crystal & symmetry & system & theory & remark & result & observed \\
\hline
InSb3Te6 & - & substitutional arsenic impurity at the tellurium site (site 5 of 6) in a sheet, site fraction 1/12 & DFT (PBEsol) & - & calculated largest E_g near the Fermi energy 0.281 eV; calculated highest occupied to lowest unoccupied eigenvalue gap 0.000 eV & - \\
Si4TaZr3 & Pm, No. 6 & - & DFT-LDA & - & density of states within about 0.4 eV of the Fermi energy 0.367 states/eV per atom & - \\
(11-20) Al2CS surface & R3m, No. 160 & 8.5-Å-thick slab & DFT (PBEsol) & - & workfunction 4.0 eV & - \\
AlB3N4 & - & two-dimensional structure & MS2 & - & electron affinity 1.3 eV & - \\
LiNaNb2O6 & R3, No. 146 & substitutional titanium impurity at the niobium site (3-fold site), site fraction 1/8 & DFT (PBEsol) & - & a-axis length 5.256 Å; unit cell dimension c 14.80 Å; average nearest-neighbor distance at the 3-coordinate dopant site 1.860 Å; ΔV/V (per-atom volumes) -0.778 % & - \\
GaSe (gallium selenide) & - & neutral vacancy on the gallium sublattice in a sheet, periodic cell with 32 atoms & DFT (PBEsol) & doubtful & net spin magnetization integrated over the cell 0.484 Bohr magnetons; highest spin moment of any atom 0.045 Bohr magnetons & - \\
CdS3Zr & R-3c, No. 167 & - & PET-MAD-S 1.6 (machine-learned potential) & - & volume 22 Å^3/atom & - \\
HfSeTe & P3m1, No. 156 & - & PBE+D3(BJ) & - & a-axis length 3.792 Å; unit cell dimension c 6.363 Å; ρ_calc 8.068 g cm⁻³; average nearest-neighbour interatomic distance 2.734 Å; mean interlayer distance 6.363 Å & - \\
GaIn2Te3 & Immm, No. 71 & - & MACE-MPA-0 (machine-learned potential) & - & ΔE_f -0.3 eV atom⁻¹ & - \\
LiInTe2 (lithium indium telluride) & P3m1, No. 156 & (11-20) slab, 11.3-Å-thick slab & DFT (PBEsol) & - & IP 5.4 eV & - \\
W & Im-3m & (311) surface, 5.8 Å film & spline MEAM (force field) & - & surface energy γ 3.5 J m⁻² & W (bcc, Im-3m): mean surface energy 2.8 J/m² \\
Ca3Cl2Cu2O4 & I4/mmm, No. 139 & neutral vacancy on the oxygen sublattice, periodic cell with 44 atoms & DFT (PBE) & - & density of states within about 0.4 eV of the Fermi energy 0.135 states/eV per atom & - \\
Ga4Mn & Im-3m, No. 229 & neutral vacancy on the manganese sublattice, 30-atom host supercell, Mn-rich regime & SevenNet-l3i5 (machine-learned potential) & - & energy of formation 1.7 eV & - \\
MoS4W & Cm, No. 8 & two-dimensional structure, 2-layer-thick film & PBE+D3(BJ) & doubtful & electron effective mass 0.75 m₀ & - \\
(11-20) CuGaSTe surface & R3m, No. 160 & 7.9-Å-thick slab & AM05 & - & IP 4.7 eV & - \\
SnGe3SSe3 & Pm & Sb substituting for Se (site 3 of 3), 8.33% Sb & rev-vdW-DF2 & - & a-axis length 4.445 Å; length of lattice vector b 3.899 Å; unit cell dimension c 11.04 Å; average nearest-neighbor distance at the 3-coordinate dopant site 2.761 Å; ΔV/V (per-atom volumes) -0.104 % & - \\
GePt2Si & - & (100)-oriented film, ~7 Å thick, indexed on the ordered crystal's axes, outermost Ge replaced by Ti & r2SCAN+SOC & - & workfunction 4.3 eV & - \\
TiMn2B6 & R-3m & neutral H interstitial, 36-atom cell & DFT (r2SCAN) & - & density of states within about 0.4 eV of the Fermi energy 0.292 states/eV per atom; spin polarization near the Fermi level 26.41 %; net spin magnetization integrated over the cell 22.82 Bohr magnetons; highest spin moment of any atom 2.877 Bohr magnetons & - \\
GeMnPd & P-62m, No. 189 & - & DFT-LDA & doubtful & unit cell dimension c 2.959 Å & a = 6.639, c = 3.577 Å (diffraction) \\
(110) CoFeO2 surface & P4/mmm, No. 123 & 6.3-Å-thick slab & DFT (PBEsol) & not the ground state & net magnetization 1.7 μB per atom & - \\
NbS2 (niobium disulfide) & - & neutral vacancy on the niobium sublattice in a sheet, periodic cell with 36 atoms & PW91 & - & workfunction 6.1 eV & - \\
TiNiSi-type CoMnSi & - & - & DFT (PBE) & - & density of states within about 0.4 eV of the Fermi energy 0.627 states/eV per atom; spin polarization near the Fermi level -26.72 %; highest spin moment of any atom 2.892 Bohr magnetons & ordered moment 3 μB (TiNiSi type, for Mn, approximate) \\
B2 MnPd & Pm-3m & neutral Pd vacancy, 32-atom cell & DFT (r2SCAN) & - & density of states within about 0.4 eV of the Fermi energy 0.474 states/eV per atom; net spin magnetization integrated over the cell 0.000 Bohr magnetons; highest spin moment of any atom 4.217 Bohr magnetons & - \\
(11-20) PbSeSnTe surface & R3m, No. 160 & 4.4-Å-thick slab & HSEsol & - & calculated smallest valence-to-conduction band gap at the same k-point 1.648 eV & - \\